DFT results

Compound; Space group; System; observed; Theory; Remark; Result
VPd3; Pm-3m; -; VPd3 (I4/mmm): volume = 14.34 Å³/atom (diffraction); DFT (r2SCAN); -; volume per atom 14.6 Å³ per atom
10H-ZnS; -; -; -; the study of doping limits (r2SCAN, against HSE06's band edges); -; "n-type doping limit (E_CBM − EF) 0.16 eV; p-type doping limit relative to the valence band maximum -0.32 eV"
Ge5TeSe4; R3m, rhombohedral; -; -; r2SCAN+rVV10; -; magnetization M 0.00 μB/atom
Bi2SbTe3; P-3m1; -; -; r2SCAN+D4; -; "elongation of the equilibrium crystal shape 1; flatness of the minimum-surface-energy crystal shape 3.33; percentage area of the main crystallographic form in the equilibrium habit 61 %; mean surface energy of the equilibrium morphology 0.25 J m⁻²; formation energy E_f of 5 nm NPs -0.126 eV per atom; equilibrium morphology sphericity 0.72"
MgSi; P21/m, monoclinic; -; -; r2SCAN, from the Fermi surface; -; average plasma frequency 3.14 eV
V2Te2O9; Fdd2; (110) surface; -; r2SCAN+rVV10; -; surface formation energy 0.64 J m⁻²
Mn3Ni5; Cmmm, orthorhombic; (221) slab; -; DFT (r2SCAN); on (221), N next to Mn, H to Mn and Ni; "dissociation barrier of adsorbed NH3 (r2SCAN) 1.09 eV; r2SCAN activation energy for NH3 dissociation from the gas phase 0.26 eV; r2SCAN dissociative adsorption energy of NH3 (adjacent fragments) -1.34 eV; energy of the NH3 dissociation transition state with the r2SCAN functional 0.26 eV"
RhPd5; P-3m1; -; -; r2SCAN+rVV10; -; bulk modulus K 195 GPa
half-Heusler MgNiBi; F-43m, cubic; (100) slab, non-spin-polarized; -; DFT (r2SCAN); -; electron work function 4.06 eV
Lu6Ge4O17; P2/c, monoclinic; -; -; DFT (r2SCAN); -; ε∞ (r2SCAN) 3.44
CuGa2AsTe2; I-4m2, tetragonal; -; -; r2SCAN+rVV10; -; heat of formation -0.34 eV per atom
Na2VO3; C2/m; -; -; DFT (r2SCAN); -; bulk modulus K 100 GPa